TaRuSi (Ima2), +2% biaxial strain in the (001) plane
functional: LAK
theoretical bandgap: 0.00 eV
measured: unstrained TaRuSi (Ima2): band gap = 0 eV (a metal, no gap)